Within hybrid DFT (HSE06), tetragonal intermetallic TaZnAl<sub>2</sub> [I-4m2, no. 119] (using the WZnAl<sub>2</sub> cell parameters) is found to have a computed band gap of 0.0 eV.
3R-indium(II) selenide (+1.2% biaxial strain parallel to (0001)) was studied in DFT (LDA) (remark: doubtful: the gap is so narrow that the bands may be crossed or inverted), where its computed band gap equals 0.1 eV. Experimentally, unstrained InSe (R3m) has a band gap of 1.35 eV (at an unstated temperature, from exciton peaks in transmission).
monoclinic ordered SbSeI<sub>0.75</sub>Cl<sub>0.25</sub> [Cm, no. 8] was studied in evGW0@r2SCAN, where its computed band gap equals 1.1 eV.
Within DFT (r2SCAN), monoclinic AlIn<sub>3</sub>NP<sub>3</sub> [Cm, no. 8] (shear strain of +1.2% between the [100] and [010] directions) (remark: doubtful: the gap is so narrow that the bands may be crossed or inverted) is found to have a computed band gap of 0.1 eV.
Within GFN1-xTB (tight binding), w-boron nitride [P6<sub>3</sub>mc, no. 186] (+2.4% uniaxial strain parallel to [1-100]) is found to have a computed band gap of 9.0 eV. As measured, unstrained BN (hexagonal, P63/mmc) has a band gap of 6.5 eV (approximate value).
monoclinic RbSbO<sub>2</sub> [C2/c, no. 15] was studied in DSH, where its computed band gap equals 4.5 eV.
Within HISS, TaW5 [Cmmm] (-3.6% uniaxial strain along [001]) is found to have a computed band gap of 0.0 eV.
MgHgS2 [P-4m2] (-3% uniaxial strain along [100]) was studied in hybrid DFT (HSE06), where its computed band gap equals 1.9 eV.
trigonal Gd<sub>3</sub>Te<sub>2</sub>Se [P-3m1, no. 164] was studied in hybrid DFT (HSE06) (remark: not the ground state), where its computed band gap equals 0.0 eV.
Within r2SCANh, monoclinic ordered Sn<sub>0.5</sub>Ge<sub>0.5</sub>Se<sub>2</sub> [C2, no. 5] (-1% uniaxial strain parallel to [100]) is found to have a computed band gap of 2.4 eV.
Within GW (G0W0@r2SCAN), tetragonal NaCdPO<sub>4</sub> (sodium cadmium orthophosphate) [I-4, no. 82] is found to have a computed band gap of 6.0 eV.
Within hybrid DFT (HSE06), hexagonal intermetallic Ru<sub>5</sub>Cu [P-62m, no. 189] (using the Ru<sub>5</sub>Pt cell parameters) is found to have a computed band gap of 0.0 eV.
monoclinic barium strontium zinc oxide BaSr<sub>2</sub>Zn<sub>3</sub>O<sub>6</sub> [C2, no. 5] (under 1.5 GPa pressure) was studied in hybrid DFT (HSE06), where its computed band gap equals 3.9 eV.
monoclinic Fr<sub>3</sub>Cs<sub>2</sub>HBr<sub>4</sub> [C2/m, no. 12] was studied in AM05, where its computed band gap equals 2.8 eV.
orthorhombic BAl<sub>3</sub>P<sub>3</sub>As [Pmm2, no. 25] was studied in hybrid DFT (HSE06), where its computed band gap equals 1.6 eV.
Within DFT (r2SCAN), tetragonal intermetallic Pt<sub>2</sub>Al<sub>3</sub> [I4/mmm, no. 139] (using the Ru<sub>2</sub>Al<sub>3</sub> cell parameters) is found to have a computed band gap of 0.0 eV.
cubic cesium strontium cadmium chloride Cs<sub>2</sub>SrCdCl<sub>6</sub> [Fm-3m, no. 225] was studied in hybrid DFT (HSE06), where its computed band gap equals 5.6 eV.
Within GW (G0W0@r2SCAN), VBr2 [P-3m1] is found to have a computed band gap of 3.7 eV.
rhombohedral InGeTe<sub>2</sub> [R-3m, no. 166] (-1.5% biaxial strain parallel to (0001)) was studied in hybrid DFT (HSE06), where its computed band gap equals 0.0 eV.
cubic intermetallic Mn<sub>2</sub>FeSn [F-43m, no. 216] was studied in HSE03, where its computed band gap equals 0.0 eV.
chalcopyrite CuInSe2 [I-42d] (+0.8% uniaxial strain along [110]) was studied in DFT (LDA), where its computed band gap equals 0.0 eV. Measurements on CuInSe2 (chalcopyrite, I-42d) find a band gap of 1.05 eV (p-type).
Within r2SCANh, monoclinic Ca<sub>4</sub>Sn<sub>2</sub>SeO<sub>7</sub> [Pm, no. 6] is found to have a computed band gap of 1.4 eV.
tetragonal intermetallic SrZrPd<sub>2</sub> [P4/mmm, no. 123] was studied in AM05, where its computed band gap equals 0.0 eV.
rhombohedral silver lithium tin bromide AgLiSn<sub>2</sub>Br<sub>6</sub> [R3, no. 146] (using the NaLiSn<sub>2</sub>Br<sub>6</sub> cell parameters) was studied in r2SCAN+D3(BJ)-ATM, where its computed band gap equals 3.0 eV.
Within r2SCAN+SOC, tetragonal intermetallic TiAu<sub>2</sub> [I4/mmm, no. 139] is found to have a computed band gap of 0.0 eV.
Within SCAN, cubic intermetallic NbRuBi [F-43m, no. 216] is found to have a computed band gap of 0.7 eV.
trigonal barium magnesium nitride BaMg<sub>2</sub>N<sub>2</sub> [P-3m1, no. 164] (under 12 GPa pressure) was studied in LAK, where its computed band gap equals 1.3 eV.
triclinic yttrium scandium tungsten oxide YSc<sub>5</sub>WO<sub>12</sub> [P1, no. 1] (+1% biaxial strain parallel to (001)) was studied in DD-r2SCANH, where its computed band gap equals 5.4 eV.
orthorhombic Rb<sub>2</sub>P<sub>3</sub>N<sub>3</sub> [Fmmm, no. 69] was studied in M11, where its computed band gap equals 5.0 eV.
Within hybrid DFT (HSE06), orthorhombic ordered Ta<sub>0.5</sub>Nb<sub>0.5</sub>AsO<sub>5</sub> [Amm2, no. 38] (using the TaNbV<sub>2</sub>O<sub>10</sub> cell parameters) is found to have a computed band gap of 4.7 eV.
Pt3In [P63/mmc] was studied in MS-PBEl, where its computed band gap equals 0.0 eV. When Pt3In (Cu3Au type, Pm-3m) is measured, the band gap is 0 eV (a metal, no gap).
Within DD-PBE0, SnGeS4 [P21] is found to have a computed band gap of 3.2 eV.